Relaxed structures from a DFT study of interstitial Ru in PbZrO3 (Pbam)

They can include metastable forms and reference structures, such as a clean host or a free molecule. Learned potentials proposed many of the starting structures, and made any amorphous part.

A periodic cell (O48Pb16RuZr16, charge +3, net moment 1 μB), relaxed in DD-RSH-CAM with forces of up to 0.11 eV/Å left:
81
Lattice="-5.9157 0 8.2202 5.9157 0 8.2202 0 11.8259 0" pbc="T T T"
O 0.075 0.118 2.031
O 0.114 2.945 1.998
Zr -1.411 7.355 2.044
O -0.256 9.075 2.035
Zr 1.413 4.587 2.076
O -0.007 5.955 2.131
Pb -1.778 4.242 3.986
O -1.39 1.693 4.148
O 1.674 4.309 4.119
O -1.63 7.7 4.109
Pb -1.142 10.053 4.14
O 1.234 10.172 4.097
Pb 1.887 7.412 4.199
Pb 1.137 1.495 4.654
O 2.981 5.947 5.897
O 0.008 0.083 6.011
O 2.758 0.152 5.985
O -2.967 5.98 5.969
Zr 4.303 1.402 6.135
O 3.203 3.121 6.099
O 0.042 5.945 6.13
Zr -4.398 10.284 6.137
Zr 1.503 10.32 6.147
Zr -1.604 1.412 6.183
O 0.283 2.788 6.175
Zr 1.44 4.54 6.176
Zr -4.441 4.569 6.185
Zr -1.395 7.327 6.152
O 2.766 8.75 6.188
O -0.211 9.04 6.179
O -3.185 0.17 6.336
O -3.107 8.797 6.266
O -2.785 3.074 6.369
Pb -4.705 1.413 7.625
O -1.224 1.633 8.222
O 4.445 1.676 8.2
Pb 4.198 4.047 8.248
Pb -1.864 4.118 8.244
O 1.759 4.342 8.223
O -4.161 4.583 8.234
O -1.666 7.452 8.22
O 4.215 7.488 8.219
Pb -4.025 7.587 8.184
Pb 1.823 7.694 8.242
O -4.686 10.17 8.228
O 1.277 10.178 8.208
Pb 4.816 10.16 8.177
Pb 1.138 1.639 8.316
Pb -1.132 10.088 8.326
O -0.005 11.794 10.141
Ru -4.403 1.521 10.219
O -2.912 2.917 10.191
O -3.114 8.745 10.195
O 2.712 8.708 10.233
O -0.236 9.024 10.246
O -3.008 0.033 10.263
O 2.941 0.018 10.281
Zr -1.415 1.376 10.306
Zr 4.341 1.415 10.286
O 0.238 2.805 10.252
O 3.205 3.142 10.278
Zr 1.454 4.513 10.258
O 0.101 5.969 10.35
Zr -1.391 7.278 10.276
Zr -4.395 10.255 10.282
Zr 1.558 10.402 10.298
O -2.91 5.907 10.486
O 2.972 5.938 10.57
Pb 1.881 7.392 12.209
O -1.201 1.602 12.333
Pb 1.193 1.799 12.277
O 1.684 4.154 12.345
O -1.612 7.668 12.332
Pb -1.155 10.003 12.261
O 1.226 10.257 12.333
Pb -1.88 4.339 12.442
O -0.023 5.881 14.31
O 0.294 2.77 14.441
Zr -1.385 7.323 14.405
O -0.219 9.041 14.416
O -0.022 0.046 14.641

A periodic cell (O48Pb16RuZr16, charge +2), relaxed in DD-RSH-CAM:
81
Lattice="-5.9157 0 8.2202 5.9157 0 8.2202 0 11.8259 0" pbc="T T T"
O -0.164 8.985 1.867
O 0.264 2.781 1.977
Zr 1.425 4.505 2.03
Zr -1.39 7.367 2.076
O 0.009 5.911 2.183
O -0.075 11.756 2.32
Ru 2.955 0.008 4.108
O -1.218 1.794 4.109
Pb 0.992 1.82 4.11
O 1.638 4.03 4.108
Pb -1.896 4.453 4.105
Pb 1.867 7.462 4.116
O -1.656 7.663 4.109
O 1.525 10.239 4.108
Pb -1.143 10.47 4.109
O 2.957 5.92 5.73
O -2.961 0.007 5.901
O -2.959 5.92 5.871
O -0.074 11.757 5.899
O 0.014 5.915 6.032
Zr -1.389 7.367 6.142
O 2.955 0.007 6.214
Zr -1.552 1.433 6.167
Zr 4.414 1.481 6.207
O 0.262 2.783 6.241
Zr 1.427 4.505 6.186
Zr -4.372 10.408 6.166
Zr 1.497 10.361 6.207
O -2.772 3.073 6.341
O -3.152 8.767 6.34
O -0.165 8.986 6.349
O 3.177 3.112 6.381
O 2.73 8.726 6.377
O -1.19 1.319 8.178
Pb -4.755 1.641 8.23
Pb 1.159 1.638 8.204
Pb -1.833 4.277 8.168
O -4.167 4.622 8.222
O 1.749 4.625 8.214
O -1.754 7.218 8.222
O 4.162 7.221 8.215
Pb -4.087 7.566 8.17
Pb -1.166 10.203 8.233
Pb 4.75 10.2 8.207
O -4.733 10.523 8.177
O 4.727 1.319 8.26
Pb 4.082 4.276 8.268
Pb 1.828 7.564 8.269
O 1.184 10.522 8.258
O 0.159 2.857 10.087
O -2.736 3.115 10.06
O 3.146 3.075 10.097
O -3.182 8.73 10.056
O 2.766 8.768 10.096
O -2.96 0.008 10.223
Zr -1.502 1.48 10.23
O -0.268 9.06 10.197
Zr -4.419 10.36 10.23
Zr 4.366 1.433 10.271
Zr 1.384 4.475 10.295
Zr -1.432 7.337 10.251
Zr 1.546 10.408 10.271
O -0.018 5.928 10.404
O 2.956 0.008 10.536
O 0.07 0.086 10.538
O 2.954 5.922 10.566
O -2.961 5.921 10.706
Pb 1.138 1.369 12.329
O -1.53 1.602 12.329
O 1.651 4.179 12.328
Pb -1.872 4.379 12.323
Pb 1.891 7.389 12.332
O -1.642 7.811 12.329
Pb -0.997 10.021 12.326
O 1.213 10.048 12.328
O 0.07 0.087 14.117
O -0.013 5.931 14.254
Zr 1.385 4.474 14.361
Zr -1.43 7.336 14.407
O -0.269 9.061 14.46
O 0.158 2.857 14.57

A periodic cell (O48Pb16RuZr16, charge +1, net moment 1 μB), relaxed in DD-RSH-CAM:
81
Lattice="-5.9157 0 8.2202 5.9157 0 8.2202 0 11.8259 0" pbc="T T T"
O 0.21 2.829 1.937
O -0.162 8.991 1.863
Zr 1.406 4.516 2.027
Zr -1.398 7.383 2.073
O 0.002 5.931 2.175
O -0.07 11.777 2.312
Ru 2.955 0.008 4.108
O -1.346 1.759 4.109
Pb 0.979 1.837 4.107
O 1.64 4.137 4.108
Pb -1.901 4.453 4.103
Pb 1.888 7.442 4.116
O -1.663 7.693 4.109
O 1.492 10.221 4.108
Pb -1.128 10.5 4.109
O -2.959 5.92 5.833
O 2.957 5.92 5.792
O -0.07 11.776 5.906
O -2.961 0.008 5.972
O 0.008 5.935 6.042
Zr -1.396 7.382 6.145
O 2.955 0.008 6.234
Zr -1.564 1.449 6.169
Zr 4.397 1.471 6.195
Zr 1.407 4.513 6.19
Zr -4.358 10.394 6.169
Zr 1.513 10.372 6.195
O 0.208 2.831 6.283
O -2.787 3.08 6.373
O 3.157 3.105 6.366
O 2.75 8.733 6.362
O -3.137 8.758 6.37
O -0.163 8.992 6.352
O -1.194 1.312 8.192
O 4.723 1.313 8.247
Pb -4.776 1.627 8.226
Pb 1.139 1.624 8.209
Pb -1.836 4.279 8.199
Pb 4.08 4.278 8.238
O -4.166 4.647 8.217
O 1.751 4.647 8.22
O -1.755 7.195 8.216
O 4.161 7.195 8.22
Pb -4.085 7.563 8.2
Pb 1.831 7.561 8.238
Pb -1.145 10.217 8.228
Pb 4.771 10.214 8.212
O -4.729 10.53 8.19
O 1.188 10.529 8.245
O 0.158 2.851 10.084
O -2.756 3.108 10.074
O 3.132 3.084 10.068
O -3.162 8.738 10.07
O 2.782 8.761 10.064
O -2.961 0.008 10.203
Zr -1.518 1.47 10.243
Zr -1.412 7.328 10.247
O -0.214 9.011 10.154
Zr -4.402 10.371 10.242
Zr 4.352 1.448 10.268
Zr 1.391 4.459 10.292
Zr 1.559 10.393 10.268
O -0.012 5.907 10.395
O 2.955 0.008 10.465
O 0.065 0.066 10.53
O -2.962 5.922 10.645
O 2.954 5.922 10.604
Pb 1.123 1.34 12.329
O -1.497 1.621 12.329
O 1.658 4.149 12.328
Pb -1.893 4.399 12.323
Pb 1.897 7.388 12.333
O -1.645 7.705 12.329
Pb -0.985 10.004 12.329
O 1.34 10.083 12.328
O 0.065 0.066 14.124
O -0.007 5.91 14.262
Zr 1.393 4.458 14.364
Zr -1.41 7.326 14.41
O -0.216 9.012 14.501
O 0.157 2.851 14.574

A periodic cell (O48Pb16RuZr16), relaxed in DD-RSH-CAM with forces of up to 0.19 eV/Å left:
81
Lattice="-5.9157 0 8.2202 5.9157 0 8.2202 0 11.8259 0" pbc="T T T"
O 0.167 2.863 1.871
O -0.167 9.004 1.884
Zr 1.388 4.506 2.026
Zr -1.4 7.391 2.07
O -0.003 5.938 2.182
O -0.063 11.81 2.336
Ru 2.956 0.004 4.108
O -1.589 1.661 4.109
Pb 1 1.775 4.105
O 1.663 4.196 4.108
Pb -1.901 4.436 4.1
Pb 1.904 7.399 4.115
O -1.676 7.724 4.109
O 1.489 10.22 4.107
Pb -1.15 10.51 4.11
O -2.961 5.922 5.789
O 2.957 5.92 5.834
O -0.063 11.809 5.883
O 0.002 5.941 6.036
O -2.965 0.012 6.15
Zr -1.397 7.391 6.148
O 2.951 0.012 6.243
Zr -1.576 1.46 6.173
Zr 4.386 1.465 6.182
Zr 1.39 4.503 6.19
Zr -4.346 10.381 6.172
Zr 1.524 10.379 6.182
O 0.165 2.864 6.348
O -0.168 9.005 6.33
O -2.791 3.1 6.408
O 3.138 3.095 6.37
O -3.131 8.741 6.406
O 2.772 8.747 6.366
O -1.177 1.279 8.217
O 4.739 1.28 8.222
Pb -4.777 1.594 8.218
Pb 1.137 1.59 8.217
Pb -1.831 4.295 8.219
Pb 4.085 4.297 8.219
O -4.161 4.683 8.211
O 1.754 4.68 8.227
O -1.759 7.159 8.21
O 4.157 7.157 8.226
Pb -4.088 7.545 8.219
Pb 1.827 7.545 8.217
Pb -1.141 10.248 8.214
Pb 4.775 10.244 8.225
O -4.744 10.568 8.214
O 1.172 10.569 8.221
O 3.128 3.104 10.035
O 2.79 8.745 10.024
O 0.166 2.833 10.112
O -2.774 3.099 10.071
O -3.141 8.749 10.069
O -0.167 8.975 10.083
O -2.962 0.01 10.194
Zr -1.393 7.34 10.246
O 2.95 0.012 10.287
Zr -1.53 1.464 10.256
Zr 4.34 1.459 10.264
Zr 1.392 4.45 10.288
Zr -4.391 10.377 10.254
Zr 1.57 10.379 10.265
O -0.01 5.897 10.404
O 0.051 0.027 10.561
O -2.964 5.924 10.604
O 2.953 5.923 10.648
Pb 1.148 1.328 12.329
O -1.502 1.624 12.329
O 1.674 4.119 12.328
Pb -1.911 4.439 12.324
Pb 1.9 7.403 12.335
O -1.669 7.643 12.329
Pb -1.01 10.082 12.332
O 1.59 10.181 12.328
O 0.05 0.026 14.095
O -0.003 5.901 14.253
Zr 1.394 4.449 14.368
Zr -1.392 7.336 14.41
O 0.164 2.833 14.549
O -0.168 8.975 14.571

A periodic cell (O48Pb16RuZr16, charge -1, net moment 1 μB), relaxed in DD-RSH-CAM with forces of up to 0.28 eV/Å left:
81
Lattice="-5.9157 0 8.2202 5.9157 0 8.2202 0 11.8259 0" pbc="T T T"
O 0.086 2.959 1.827
O -0.263 9.063 1.869
Zr 1.385 4.487 2.015
Zr -1.407 7.381 2.039
O 0.064 6.018 2.141
O 0.009 0.052 2.343
Pb 1.071 1.62 4.093
O -1.79 1.712 4.096
O 1.691 4.237 4.097
Pb -1.903 4.362 4.096
Pb 1.83 7.486 4.101
O -1.626 7.764 4.096
O 1.123 9.876 4.095
Pb -1.178 10.261 4.076
O -2.92 5.921 5.76
O 0.01 0.055 5.858
O 3.044 5.877 5.88
Zr -1.545 1.462 6.132
O 0.065 6.019 6.051
Zr 1.515 10.403 6.099
Zr 4.378 1.483 6.159
Zr 1.383 4.487 6.178
Zr -1.407 7.385 6.152
Zr -4.334 10.4 6.188
O -2.896 11.789 6.23
O 3.033 11.768 6.213
O -3.17 8.732 6.333
O 2.707 8.704 6.253
O -0.252 9.054 6.334
O 0.084 2.962 6.369
O -2.833 3.083 6.42
O 3.101 3.079 6.365
Pb -4.805 1.552 8.073
O -1.214 1.32 8.199
O 4.704 1.314 8.215
Pb -1.815 4.237 8.224
Pb 4.1 4.244 8.183
O -4.149 4.763 8.202
O 1.768 4.762 8.211
O -1.771 7.252 8.204
O 4.144 7.252 8.21
Pb -4.116 7.551 8.242
Pb 1.795 7.554 8.165
Pb -1.154 10.28 8.191
Pb 4.76 10.288 8.22
O -4.721 10.48 8.244
O 1.199 10.481 8.168
Pb 1.105 1.546 8.336
O 0.123 2.944 10.005
O -2.815 3.079 10.048
O 3.084 3.084 9.993
O 2.741 8.729 10.087
O -0.219 9.049 10.143
Zr -1.408 7.326 10.235
O -3.209 8.706 10.157
Zr 1.581 10.402 10.225
O -2.88 11.767 10.196
O 3.03 11.779 10.185
Zr -1.537 1.484 10.255
Zr 4.372 1.467 10.28
Zr 1.412 4.473 10.253
Zr -4.395 10.402 10.311
O 0.173 0.179 10.355
O 0.071 5.989 10.382
O -2.876 5.88 10.535
O 2.997 5.922 10.656
Ru -2.78 0.054 12.315
Pb 1.162 1.345 12.321
O -1.244 1.741 12.318
O 1.67 4.133 12.316
Pb -1.916 4.496 12.319
Pb 1.906 7.366 12.307
O -1.628 7.652 12.317
Pb -0.992 9.947 12.318
O 1.44 10.317 12.316
O 0.168 0.176 14.276
O 0.067 5.987 14.254
Zr 1.413 4.476 14.379
Zr -1.407 7.327 14.398
O -0.218 9.048 14.486
O 0.124 2.941 14.628

A periodic cell (O48Pb16RuZr16, charge -2), relaxed in DD-RSH-CAM with forces of up to 0.11 eV/Å left:
81
Lattice="-5.9157 0 8.2202 5.9157 0 8.2202 0 11.8259 0" pbc="T T T"
O 0.076 2.97 1.834
O -0.294 9.039 1.848
Zr 1.387 4.478 2.016
Zr -1.426 7.368 2.019
O 0.071 6.026 2.137
O 0.006 0.038 2.332
Zr 1.559 10.421 2.265
Pb 1.065 1.533 4.094
O -1.833 1.723 4.096
O 1.698 4.267 4.097
Pb -1.915 4.359 4.097
Pb 1.791 7.419 4.099
O -1.646 7.753 4.096
O 0.893 9.663 4.096
Pb -1.29 10.165 4.069
O -2.916 5.904 5.752
O 0.007 0.04 5.868
O 3.061 5.865 5.898
Zr 1.554 10.422 5.927
Zr -1.54 1.47 6.124
O 0.07 6.026 6.057
Zr 4.4 1.5 6.162
Zr 1.383 4.476 6.178
Zr -1.426 7.373 6.17
O 2.704 8.692 6.186
Zr -4.347 10.405 6.207
O -2.897 11.797 6.237
O 3.067 11.796 6.186
O -3.177 8.736 6.305
O 0.074 2.972 6.361
O -2.84 3.075 6.429
O 3.107 3.087 6.369
O -0.274 9.023 6.36
Pb -4.79 1.535 8.08
Pb 1.773 7.659 8.101
Pb -1.092 10.306 8.127
O 1.251 10.456 8.132
O -1.208 1.335 8.186
O 4.708 1.333 8.228
Pb -1.825 4.249 8.232
Pb 4.089 4.255 8.175
O -4.156 4.755 8.207
O 1.762 4.755 8.206
O -1.791 7.268 8.212
O 4.127 7.268 8.202
Pb 1.122 1.523 8.331
Pb -4.136 7.658 8.303
Pb 4.822 10.316 8.284
O -4.668 10.45 8.281
O 0.123 2.964 9.974
O -2.812 3.084 10.038
O 3.077 3.078 9.986
O 2.731 8.73 10.119
O -0.217 9.055 10.139
Zr 1.416 4.479 10.244
Zr -1.405 7.33 10.239
O -3.215 8.692 10.226
Zr 1.567 10.406 10.206
O -2.844 11.794 10.223
O 3.03 11.786 10.177
O 0.205 0.211 10.308
Zr -1.516 1.502 10.253
Zr 4.376 1.474 10.288
O 0.078 5.997 10.369
O -2.858 5.866 10.517
O 3 5.907 10.665
Ru -2.697 0.12 12.314
Pb 1.206 1.302 12.323
O -1.207 1.77 12.318
O 1.663 4.124 12.316
Pb -1.916 4.507 12.324
Pb 1.893 7.37 12.303
O -1.582 7.611 12.317
Pb -1.063 9.928 12.318
O 1.44 10.366 12.316
O 0.199 0.206 14.323
O 0.071 5.991 14.266
Zr 1.418 4.484 14.388
Zr -1.403 7.333 14.394
O -0.215 9.054 14.489
O 0.128 2.961 14.658

A periodic cell (O48Pb16RuZr16, charge -3, net moment 1 μB), relaxed in DD-RSH-CAM with forces of up to 0.10 eV/Å left:
81
Lattice="-5.9157 0 8.2202 5.9157 0 8.2202 0 11.8259 0" pbc="T T T"
O 0.159 2.892 1.92
O -0.336 9.026 1.919
Zr 1.42 4.492 2.041
O 0.009 0.005 2.141
Zr -1.53 1.468 2.136
O 0.027 5.96 2.162
Zr 1.568 10.431 2.294
Pb -1.34 10.05 3.894
Pb 1.002 1.611 4.109
O -2.166 1.694 4.095
O 1.654 4.182 4.124
Pb 1.82 7.402 4.101
O -1.662 7.734 4.115
O 0.863 9.707 4.117
Pb -1.896 4.438 4.159
O -2.934 5.867 5.785
O 2.997 5.875 5.871
Zr 1.571 10.409 5.933
Zr -1.489 1.472 6.046
O -0.006 5.942 6.06
Zr 4.428 1.474 6.155
Zr 1.407 4.519 6.189
Zr -1.462 7.365 6.201
O 2.73 8.698 6.164
Zr -4.313 10.457 6.169
O 3.04 11.821 6.224
O -2.756 3.115 6.338
O -3.141 8.75 6.331
O -2.883 11.824 6.285
O 0.006 11.787 6.251
O 0.157 2.923 6.383
O 3.172 3.101 6.354
O -0.183 8.909 6.43
Pb -1.04 10.389 8.046
Pb 1.649 7.86 8.111
Pb -4.798 1.612 8.201
O -1.288 1.588 8.185
Pb 1.104 1.588 8.227
Pb -1.765 4.096 8.198
Pb 4.117 4.135 8.214
O -4.193 4.56 8.222
O 1.75 4.622 8.225
O -1.809 7.242 8.231
O 4.159 7.301 8.211
O 1.407 10.217 8.164
Pb 4.888 10.34 8.216
O 4.67 1.554 8.253
Pb -4.179 7.838 8.274
O -4.587 10.239 8.296
O 3.128 3.106 10.044
O 0.085 0.05 10.099
O 0.216 2.873 10.11
O -2.748 3.109 10.115
O -0.164 8.942 10.129
Zr 1.425 4.496 10.238
Zr -1.424 7.328 10.231
Zr 4.472 7.323 10.206
O 2.713 8.692 10.234
Zr 1.553 10.462 10.24
O -2.867 11.809 10.225
O 3.027 11.796 10.153
Zr -1.492 1.476 10.282
O -3.212 8.687 10.269
O 0.032 5.938 10.405
O -2.917 5.861 10.595
O 2.969 5.902 10.685
Pb 1.835 7.545 12.175
Ru -2.791 0.13 12.335
O -1.218 1.731 12.332
O 1.663 4.056 12.329
Pb -1.915 4.405 12.318
O -1.629 7.629 12.328
Pb -1.093 9.943 12.33
O 1.581 10.271 12.334
Pb 1.355 1.718 12.384
O 0 5.914 14.282
Zr 1.426 4.529 14.426
Zr -1.426 7.326 14.413
O 0.093 0.04 14.54
O 0.257 2.839 14.527
O -0.199 8.995 14.506

A periodic cell (O48Pb16RuZr16, charge -4), relaxed in DD-RSH-CAM:
81
Lattice="-5.9157 0 8.2202 5.9157 0 8.2202 0 11.8259 0" pbc="T T T"
O 0.174 2.885 1.878
O -0.336 9.027 1.923
Zr 1.426 4.525 2.046
O 0 11.801 2.035
Zr -1.558 1.454 2.176
O 0.005 5.954 2.181
Zr 1.579 10.417 2.319
Pb -1.386 10.103 3.999
O -2.256 1.691 4.112
Pb 0.953 1.654 4.095
O 1.634 4.167 4.117
Pb 1.843 7.432 4.139
O -1.698 7.779 4.129
O 0.91 9.674 4.128
Pb -1.909 4.435 4.165
O -2.956 5.877 5.754
O 3.002 5.881 5.825
Zr 1.595 10.418 5.931
Zr -1.506 1.462 6.041
O -0.019 5.917 6.046
O 2.976 0.069 6.239
Zr 1.411 4.514 6.19
Zr -1.473 7.348 6.221
O 2.734 8.686 6.183
Zr -4.332 10.442 6.175
O -0.002 11.776 6.227
O -2.74 3.142 6.338
O 3.22 3.143 6.337
O -2.889 11.823 6.301
O 0.196 2.893 6.351
O -3.125 8.729 6.404
O -0.196 8.895 6.44
Pb -1.026 10.368 8.052
Pb 1.092 1.532 8.236
O 4.673 1.5 8.246
O -1.284 1.59 8.177
Pb -1.765 4.11 8.202
Pb 4.117 4.158 8.223
O -4.205 4.593 8.215
O 1.762 4.616 8.219
O -1.831 7.149 8.226
O 4.228 7.277 8.201
Pb 1.602 7.884 8.163
O 1.412 10.244 8.176
Pb -4.809 1.626 8.299
Pb -4.196 7.832 8.283
O -4.596 10.243 8.288
Pb 4.882 10.412 8.387
O -0.124 8.852 9.9
O 3.135 3.088 10.036
O 0.074 0.056 10.103
O 0.209 2.874 10.097
O -2.771 3.102 10.061
O -2.89 0.004 10.233
Zr 1.418 4.493 10.244
Zr -1.424 7.322 10.231
Zr 4.451 7.335 10.202
O -3.191 8.703 10.215
O 2.704 8.668 10.171
O 3.022 11.755 10.198
Zr -1.511 1.493 10.288
Zr 1.493 10.413 10.319
O 0.011 5.906 10.398
O -2.929 5.86 10.599
O 2.974 5.885 10.681
Pb 1.839 7.579 12.249
O -1.202 1.745 12.324
O 1.647 4.042 12.325
O -1.614 7.692 12.295
Pb -1.036 10.102 12.292
Ru -2.862 0.157 12.351
Pb 1.313 1.702 12.41
Pb -1.911 4.42 12.396
O 1.996 10.147 12.37
O -0.029 5.902 14.245
O 0.081 0.013 14.389
Zr -1.482 1.462 14.372
Zr 1.408 4.533 14.423
Zr -1.416 7.396 14.396
O -0.14 8.982 14.435
O 0.261 2.839 14.528

A periodic cell (O48Pb16RuZr16, charge +2, net moment 2 μB), relaxed in DD-RSH-CAM:
81
Lattice="-5.9157 0 8.2202 5.9157 0 8.2202 0 11.8259 0" pbc="T T T"
O -0.164 8.995 1.846
O 0.208 2.828 1.942
Zr 1.409 4.525 2.023
Zr -1.402 7.378 2.076
O 0.006 5.937 2.173
O -0.073 11.778 2.328
Ru 2.955 0.008 4.108
O -1.342 1.787 4.109
Pb 0.933 1.89 4.107
O 1.623 4.137 4.108
Pb -1.9 4.451 4.103
Pb 1.886 7.435 4.116
O -1.666 7.686 4.109
O 1.514 10.221 4.108
Pb -1.176 10.531 4.109
O 2.957 5.92 5.781
O -2.961 0.008 5.928
O -2.959 5.92 5.853
O -0.072 11.778 5.891
O 0.012 5.941 6.043
O 2.956 0.006 6.12
Zr -1.4 7.377 6.142
Zr -1.568 1.448 6.176
Zr 4.44 1.507 6.202
Zr 1.41 4.523 6.194
Zr 1.47 10.334 6.202
Zr -4.354 10.394 6.176
O 0.205 2.83 6.277
O -2.792 3.075 6.377
O 3.158 3.1 6.372
O 2.748 8.737 6.368
O -3.133 8.763 6.373
O -0.165 8.995 6.371
O -1.202 1.285 8.194
O 4.715 1.286 8.244
Pb -4.762 1.636 8.247
Pb 1.152 1.633 8.187
Pb -1.836 4.297 8.184
O -4.166 4.648 8.218
O 1.75 4.649 8.219
O -1.755 7.193 8.217
O 4.162 7.194 8.219
Pb -4.084 7.546 8.185
Pb -1.158 10.208 8.25
Pb 4.757 10.206 8.19
O -4.72 10.556 8.193
O 1.196 10.556 8.243
Pb 4.08 4.295 8.252
Pb 1.831 7.544 8.252
O 0.16 2.848 10.065
O -2.754 3.104 10.068
O 3.128 3.079 10.064
O -3.163 8.742 10.064
O 2.786 8.767 10.06
Zr -1.475 1.507 10.235
Zr -1.415 7.318 10.243
O -0.211 9.012 10.161
Zr -4.445 10.334 10.235
O -2.961 0.009 10.317
Zr 4.349 1.447 10.261
Zr 1.395 4.465 10.294
Zr 1.562 10.393 10.261
O -0.016 5.902 10.394
O 2.955 0.008 10.509
O 0.067 0.064 10.546
O 2.954 5.922 10.584
O -2.962 5.922 10.656
Pb 1.171 1.309 12.329
O -1.519 1.621 12.329
O 1.661 4.156 12.328
Pb -1.891 4.406 12.322
Pb 1.895 7.389 12.333
O -1.628 7.705 12.329
Pb -0.938 9.951 12.329
O 1.337 10.055 12.328
O 0.068 0.064 14.109
O -0.011 5.905 14.264
Zr 1.397 4.464 14.362
Zr -1.414 7.317 14.414
O -0.213 9.014 14.494
O 0.158 2.848 14.592

A periodic cell (O48Pb16RuZr16, charge +4, net moment 4 μB), relaxed in DD-RSH-CAM with forces of up to 0.16 eV/Å left:
81
Lattice="-5.9157 0 8.2202 5.9157 0 8.2202 0 11.8259 0" pbc="T T T"
O 0.14 0.175 2.021
O 0.198 2.852 2.022
Zr -1.411 7.351 2.041
Zr 1.445 4.644 2.064
O -0.036 5.921 2.117
O -0.262 9.087 2.064
Pb -1.8 4.275 3.966
O -1.383 1.683 4.13
O 1.652 4.329 4.12
O -1.65 7.675 4.113
O 1.242 10.182 4.107
Pb -1.145 10.057 4.16
Pb 1.87 7.444 4.286
Pb 1.326 1.569 4.825
O 3.008 5.904 5.924
O 0.076 0.096 6.112
O 2.863 0.057 6.06
Zr -1.544 1.388 6.142
O 3.108 3.04 6.079
Zr -1.422 7.352 6.146
Zr -4.386 10.291 6.129
Zr 4.372 1.375 6.159
O 0.192 2.869 6.237
Zr 1.412 4.569 6.179
O -2.84 5.803 6.173
O 0.076 6.013 6.151
O 2.723 8.695 6.171
O -0.233 9.052 6.166
Zr 1.511 10.333 6.163
O -3.074 0.064 6.267
O -3.152 8.723 6.263
O -2.89 2.96 6.351
Pb -4.521 1.51 7.467
Pb -1.891 4.299 7.995
Pb 4.82 10.172 8.136
O -1.245 1.615 8.226
O 4.437 1.701 8.217
Pb 4.158 4.044 8.212
O 1.752 4.319 8.227
O -4.207 4.478 8.231
O -1.657 7.489 8.23
O 4.22 7.549 8.226
Pb -4.039 7.6 8.154
Pb 1.793 7.691 8.247
O -4.681 10.13 8.225
O 1.289 10.118 8.221
Pb 1.118 1.706 8.287
Pb -1.131 10.077 8.319
Ru -4.412 1.505 10.24
O -3.105 8.748 10.201
O -0.027 11.769 10.171
O 2.938 0.007 10.295
O -3.086 0.095 10.265
Zr -1.37 1.407 10.278
Zr 4.294 1.422 10.299
O -3.028 2.814 10.254
O 0.234 2.813 10.271
O 3.214 3.15 10.283
Zr 1.446 4.543 10.258
Zr -1.405 7.294 10.283
O 2.691 8.684 10.27
O -0.221 9.006 10.265
Zr -4.412 10.197 10.291
Zr 1.542 10.405 10.293
O -2.878 5.856 10.421
O 0.124 6.012 10.361
O 2.981 5.931 10.528
Pb 1.81 7.473 12.097
O -1.223 1.593 12.322
Pb 1.178 1.818 12.258
O 1.694 4.195 12.339
O -1.632 7.661 12.339
Pb -1.154 10.03 12.273
O 1.241 10.188 12.329
Pb -1.89 4.342 12.512
O 0.001 5.938 14.321
O 0.202 2.84 14.375
Zr 1.417 4.579 14.377
Zr -1.396 7.346 14.412
O -0.257 9.07 14.405
O 0.046 0.054 14.561

A periodic cell (O48Pb16RuZr16, charge +3, net moment 3 μB), relaxed in DD-RSH-CAM with forces of up to 0.13 eV/Å left:
81
Lattice="-5.9157 0 8.2202 5.9157 0 8.2202 0 11.8259 0" pbc="T T T"
O 0.143 0.174 2.029
O 0.089 2.955 2.014
Zr -1.41 7.371 2.041
Zr 1.397 4.599 2.065
O -0.02 5.959 2.113
O -0.267 9.102 2.057
Pb -1.776 4.248 3.954
O -1.418 1.681 4.136
O 1.642 4.33 4.128
O -1.65 7.693 4.114
Pb -1.137 10.057 4.148
O 1.25 10.152 4.11
Pb 1.856 7.452 4.26
Pb 1.344 1.616 4.802
O 3.018 5.889 5.925
O 2.889 0.03 6.049
O 3.074 3.007 6.05
O 0.082 0.102 6.114
Zr -1.543 1.387 6.143
O -2.869 5.84 6.116
O 0.077 6.025 6.148
Zr -4.383 10.305 6.128
Zr 4.374 1.376 6.155
O 0.176 2.884 6.232
Zr 1.41 4.575 6.199
Zr -1.432 7.341 6.151
O 2.713 8.689 6.172
O -0.24 9.057 6.178
Zr 1.513 10.341 6.164
O -3.056 0.054 6.274
O -3.158 8.728 6.259
O -2.876 2.975 6.357
Pb -4.531 1.521 7.509
Pb -1.893 4.206 8.077
Pb 4.822 10.184 8.145
O -1.247 1.648 8.233
O 4.431 1.697 8.204
O 1.748 4.337 8.229
O -4.208 4.494 8.225
O -1.661 7.501 8.229
O 4.219 7.546 8.225
Pb -4.051 7.602 8.16
Pb 1.799 7.692 8.246
O -4.682 10.123 8.227
O 1.296 10.114 8.22
Pb 1.119 1.704 8.315
Pb 4.196 4.024 8.253
Pb -1.137 10.06 8.31
Ru -4.413 1.516 10.247
O -3.008 2.829 10.243
O -3.127 8.722 10.213
O 0.024 11.801 10.151
O -3.004 0.013 10.271
Zr -1.411 1.354 10.286
Zr 4.334 1.435 10.301
O 0.231 2.821 10.266
O 3.192 3.139 10.267
Zr 1.449 4.542 10.254
Zr -1.42 7.277 10.285
O 2.691 8.687 10.268
O -0.229 9.011 10.265
Zr -4.377 10.234 10.29
Zr 1.563 10.419 10.29
O 2.981 11.812 10.281
O -2.879 5.836 10.434
O 0.116 6.003 10.357
O 2.983 5.937 10.537
Pb 1.828 7.469 12.119
O -1.217 1.572 12.316
Pb 1.163 1.828 12.252
O 1.685 4.187 12.334
O -1.64 7.659 12.339
Pb -1.148 10.021 12.27
O 1.257 10.199 12.323
Pb -1.92 4.347 12.475
O 0.011 5.948 14.323
O 0.193 2.844 14.373
Zr 1.427 4.578 14.376
Zr -1.401 7.343 14.41
O -0.252 9.065 14.398
O 0.041 0.046 14.57
